Computed values

r2SCAN+U gives NiO in Cmcm a maximum local magnetic moment of 1.64 μB, a saturation magnetization of 0.00 T and an energy by which FM order is favored over the best competing order of -74.5 meV per magnetic atom. In the lab, NiO (rock salt, Fm-3m) shows an ordered moment of 1.8 μB (for Ni, approximate).
r2SCAN+rVV10 predicts that orthorhombic Cr2InAs3 in P21212, no. 18 has a heat of formation of -0.3 eV atom⁻¹.
G0W0@HSE06 gives hexagonal vanadium monosulfide (VS) in P63/mmc, no. 194 a minimum spin-conserving direct band gap (HSE06+G0W0) of 2.59 eV, an exchange splitting of the conduction band minimum from G0W0 on top of HSE06 of 0.00 eV, a QP energy gap E_g from HSE06-based G0W0 of 2.56 eV and an exchange splitting of the valence band maximum from G0W0 on top of HSE06 of 0.00 eV.
HSE06 predicts that monoclinic Cs4InSn2Bi in C2/c, no. 15 has a calculated smallest direct gap of 0.93 eV and a calculated E_g (with SOC) of 0.93 eV.
r2SCAN+rVV10 predicts that MnTiTe2 in Pmna has a heat of formation of -0.6 eV atom⁻¹.
r2SCAN gives orthorhombic iron(II) sulfide (FeS) in Fmmm, no. 69 a calculated electronic band gap of 0.8 eV. As measured, FeS (phase not stated) has a band gap of 0.1 eV.
r2SCAN gives a (100)-oriented surface of cubic FeIr2Be in Fm-3m, no. 225 a surface energy σ of 2.9 J/m².
r2SCAN predicts that orthorhombic BiRuO4 in Pbcn, no. 60 has an energy of the lowest non-altermagnetic order relative to the lowest altermagnetic order of -43.1 meV per magnetic atom.
r2SCAN gives tetragonal MnGe2 in I4/mcm, no. 140 a maximum local magnetic moment of 2.69 μB, a saturation magnetization of 0.00 T, a magnitude of the spin polarization at the Fermi level of 0.00 % and an energy by which FM order is favored over the best competing order of -18 meV per magnetic atom.
r2SCAN predicts that ReCoCu2AuGe in P31m has an average volume per atom of 14 Å³/atom.
HSE06 predicts that monoclinic MnAl(AsO4)2 in C2, no. 5 has a Young's modulus calculated with HSE06 of 49 GPa, a rigidity modulus of 23.5 GPa, a B (HSE06) of 18 GPa and a ν_poly of 0.054.
r2SCAN gives Ti4Mn in P213 a bulk modulus K of 101 GPa.
the learned potential PET-OMATPES, at its own relaxed structure and not DFT's gives triclinic FeGa6Al in P1, no. 1 a MLIP-relaxed volume of 17.10 Å³/atom, an E_f (MLIP energies, MLIP-relaxed geometries) of 0.001 eV atom⁻¹ and an energy relative to competing phases from a machine-learning potential at its own optimized geometries of 77 meV/atom.
r2SCAN+rVV10 predicts that orthorhombic NbBi2Sb in Pccm, no. 49 has an average volume per atom of 27 Å³/atom.
r2SCAN+U predicts that monoclinic BiWO4 in P21/c, no. 14 has a maximum local magnetic moment of 0.38 μB, a saturation magnetization of 0.14 T and an energy by which FM order is favored over the best competing order of 1 meV per magnetic atom.
r2SCAN predicts that rhombohedral niobium(III) oxide (Nb2O3) in R-3, no. 148 has a bulk modulus K of 155 GPa.
r2SCAN+rVV10 gives rhombohedral Sc2Pd5Bi3 in R-3m, no. 166 an average volume per atom of 19 Å³/atom.
r2SCAN gives C14 ScFe2 in P63/mmc an average volume per atom of 15 Å³/atom. Experimentally, ScFe2 (Fd-3m) has a volume of 14.53 Å³/atom (diffraction).
r2SCAN predicts that Ba2Mn2P3H in Cmcm has a theoretical density of 4.25 g/cm³, a signed distance to the hull of all other phases (positive above) of 107 meV/atom and a cohesive energy per atom of 3.77 eV atom⁻¹.
r2SCAN+rVV10 gives the (102) surface of Hg2AuInTe4 in I-42m a surface energy σ of 0.3 J/m².
r2SCAN+rVV10 gives monoclinic Bi2MnSnS6 in Pc, no. 7 an average volume per atom of 22 Å³/atom.
r2SCAN predicts that tetragonal SrNbWO6 in P42/mmc, no. 131 has a heat of formation of -2.8 eV atom⁻¹.
r2SCAN predicts that trigonal Li2Fe2Ru2O9 in P-3c1, no. 165 has a net magnetic moment μ of 0.0 μB/atom.
r2SCAN predicts that LiNbFe2P2 in P4/nmm has a maximum local magnetic moment of 2.50 μB, a saturation magnetization of 0.00 T, a magnitude of the spin polarization at the Fermi level of 0.00 % and an energy by which FM order is favored over the best competing order of -32.9 meV per magnetic atom.
r2SCAN predicts that Ru2SiO6 in P21 has a calculated electronic band gap of 0.0 eV.
r2SCAN gives triclinic Cu3VO6 in P-1, no. 2 a theoretical density of 5.21 g/cm³, a signed distance to the hull of all other phases (positive above) of 63 meV/atom and a cohesive energy per atom of 4.63 eV atom⁻¹.
r2SCAN predicts that monoclinic copper zirconate (CuZrO3) in P21, no. 4 has a net magnetic moment μ of 0.0 μB/atom.
r2SCAN+rVV10 predicts that rhombohedral Al2HfSe5 in R3m, no. 160 has an average volume per atom of 24 Å³/atom.
the RPA on formation and cohesion (on r2SCAN's orbitals) predicts that rhombohedral As2Te2Se in R-3m, no. 166 has a cohesive energy in the random-phase approximation of 2.53 eV atom⁻¹ and a random-phase-approximation (RPA) formation energy of -0.04 eV atom⁻¹.
PBEsol+DMFT at 600 K, paramagnetic gives orthorhombic CrTh2N3 in Immm, no. 71 (double counting: following, bands: pbesol, kelvin: 600) a DMFT gap in the paramagnetic phase of 0.0 eV, a long-time local moment from DMFT of 2.90 μB and an instantaneous local moment from dynamical mean-field theory of 3.19 μB.
r2SCAN gives TiTaMn6 in Fm-3m a bulk modulus K of 129 GPa.
r2SCAN gives the (0001) surface of Y2Mn3Si in R-3m a surface energy σ of 1.3 J/m².